Crystal  Space group  Case  Method  Remark  Result  expt.
CdHgTe2  P3121  neutral Cu interstitial, 36-atom cell, from the pure elements  rev-vdW-DF2  doubtful: it includes the strain energy of another functional's geometry  formation energy 0.9 eV  -
Sn3Te  P4/mmm, #123  -  PBEsol  -  electronic density of states near the Fermi level (within about 0.2 eV) 0.452 states/eV per atom  -
Al2GaP2Sb  I-4m2, #119  Zn_Al defect, 1 in 10  LDA  doubtful  total spin magnetic moment of the cell 0.001 μ_B; largest local spin magnetic moment μ_spin 0.000 μ_B  -
ZrSHBr  -  neutral S_Br defect in a sheet, 48-atom cell  HSE06  doubtful: the k-mesh, or the interpolation on it, may be too coarse  calculated largest gap near EF 2.758 eV  -
Mg2PtPd  Cmmm  neutral Pd-on-Pt antisite, 32-atom cell, from the pure elements  PBEsol  -  formation energy 0.3 eV  -
Ti3In  I4/mmm  (100) surface, 8.0 Å film  r2SCAN  -  surface energy γ 1.8 J m-2  -
Zr5CaN6  -  (010) surface slab, about 15 Å thick ({110} on the underlying cubic axes), with O for the outermost N  HSE06  -  electron work function 2.9 eV  -
SrBa2Ge6  Immm, #71  -  PET-OMat-S (machine-learned potential)  without LO-TO splitting  ω_max(Γ) 251 cm-1  -
ZnGeP2 (zinc germanium diphosphide)  C2, #5  -  MACE-MPA-0 (machine-learned potential)  -  bulk modulus B 70 GPa  ZnGeP2 (I-42d): bulk modulus = 79 GPa (energy-dispersive x-ray diffraction in a diamond anvil cell)
CuY4SeS2  P2/m, #10  Cl_Se defect, 1 in 4  r2SCAN  -  electronic density of states near the Fermi level (within about 0.4 eV) 0.501 states/eV per atom  -
SNAS (Sr3Al3Si2NbO14)  -  -  PBEsol  -  50th-percentile optical transition energy 10.06 eV  -
Ga3In3Sc2N8  Cm, #8  neutral V_Sc defect (site 2 of 2), 32-atom cell, from the pure elements  MACE-MPA-0 (machine-learned potential)  doubtful: the cell, or its vacuum, may be too small for this result  formation energy 7.8 eV  -
Nb8Sn3AuC4  Imm2  -  r2SCAN  doubtful  ΔH_mix relative to Nb2AuC (P63/mmc) and Nb2SnC (P63/mmc) -8.862 meV/atom  -
B2 RhAl  Pm-3m  Bi substituting for Al, 1 in 16  r2SCAN  -  cell parameter a 3.009 Å; mean distance between the dopant and its 8 nearest neighbours 2.673 Å; ΔV_atom/V_atom 3.148 %  -
Ca4PtAu  C2/c  -  r2SCAN  -  cell parameter a 9.355 Å; b lattice parameter 13.48 Å; c-axis lattice parameter 6.688 Å; D_calc 5.270 g/cm3; average nearest-neighbor distance 2.977 Å; β (conventional cell) 124.4 °  -
In2AuLa3Mg3  P31m, #157  neutral Mg_In defect, 27-atom cell  PBEsol  -  electronic density of states near the Fermi level (within about 0.4 eV) 0.861 states/eV per atom  -
Cs3H2F  P-3m1  neutral Li interstitial, 24-atom cell  LDA  doubtful  total spin magnetic moment of the cell 0.191 μ_B; largest local spin magnetic moment μ_spin 0.003 μ_B  -
GaIn4As2Sb3  Imm2, #44  (1 0 0) slab, 8.9 Å film  HSE06  -  calculated smallest direct gap 1.198 eV  -
Ni4PtCo2  Imm2, #44  (0 1 0) slab, 3.5 Å film  r2SCAN  doubtful: it includes the strain energy of another functional's geometry  surface energy γ 2.3 J m-2  -
CuK3C4N4  R3c, #161  neutral V_N defect (site 1 of 2), 24-atom cell  PBEsol+SOC  -  total spin magnetic moment of the cell 3 μ_B; largest local spin magnetic moment μ_spin 1.102 μ_B; magnitude of the largest atomic orbital magnetic moment 0.004 μ_B  -
Zr3Al2  P42/mnm  -  r2SCAN  -  calculated band-gap energy 0.0 eV  band gap = 0 eV (metallic, no gap)
Mg5SrTe6  C2/m, #12  -  AM05  doubtful: it includes the strain energy of another functional's geometry  formation energy -0.9 eV per atom  -
Co3Nb  -  (0001) surface slab, about 14 Å thick  HSE06  doubtful  electron work function 4.7 eV  -
NiCaSb2  P4/nmm, #129  -  LDA  -  calculated band-gap energy 0.0 eV  -